With r2SCANh, we obtain for BiSn7O16 (space group Immm) a cell volume per atom of 12 A^3/atom. With r2SCAN, we obtain for ScPtAl (space group Pnma) a cell volume per atom of 17 A^3/atom. Calculations on PrFeSi (space group P4/nmm) with r2SCAN yield a cell volume per atom of 20 A^3/atom. With r2SCAN+rVV10, we obtain for BaAg2GeS4 (space group I222) (NSP calculation) a cell volume per atom of 23 A^3/atom. In the lab, BaAg2GeS4 (I-42m) shows a volume of 23.36 Å³/atom (diffraction). With HSE06, we obtain for Rb2TeO3 (space group P-3) a cell volume per atom of 24 A^3/atom. In the lab, Rb2TeO3 (C2/m) shows a volume of 22.73 Å³/atom (diffraction). Calculations on Ti3ZnN (space group Cmcm) with r2SCAN yield a cell volume per atom of 14 A^3/atom. With r2SCAN, we obtain for Sc2Si3 (space group P-1) a cell volume per atom of 17 A^3/atom. Calculations on PbHg7Zn24Se32 (space group Cm) with HSEsol yield a cell volume per atom of 24 A^3/atom. Calculations on Mg3ZnTe4 (space group P-43m) with HSEsol yield a cell volume per atom of 32 A^3/atom. With r2SCAN+rVV10, we obtain for TiS2 (space group R-3m) a cell volume per atom of 21 A^3/atom. When TiS2 (C2/m) is measured, the volume is 39.12 Å³/atom (diffraction). With r2SCAN, we obtain for Sc4Sb3Se (space group Cmmm) a cell volume per atom of 24 A^3/atom. Calculations on CaPb3Te4 (space group Pm-3m) with r2SCAN yield a cell volume per atom of 34 A^3/atom. With r2SCAN, we obtain for rock-salt ScS a cell volume per atom of 18 A^3/atom. In the lab, it shows a volume of 17.23 Å³/atom (diffraction). With r2SCAN, we obtain for ZrAuGa2 (space group P4/mmm) a cell volume per atom of 17 A^3/atom. Calculations on ordered LaTe0.75S0.25 (space group R-3m) with r2SCAN+rVV10 yield a cell volume per atom of 31 A^3/atom. With r2SCAN+rVV10, we obtain for Sc4Bi3 (space group I-43d) a cell volume per atom of 25 A^3/atom.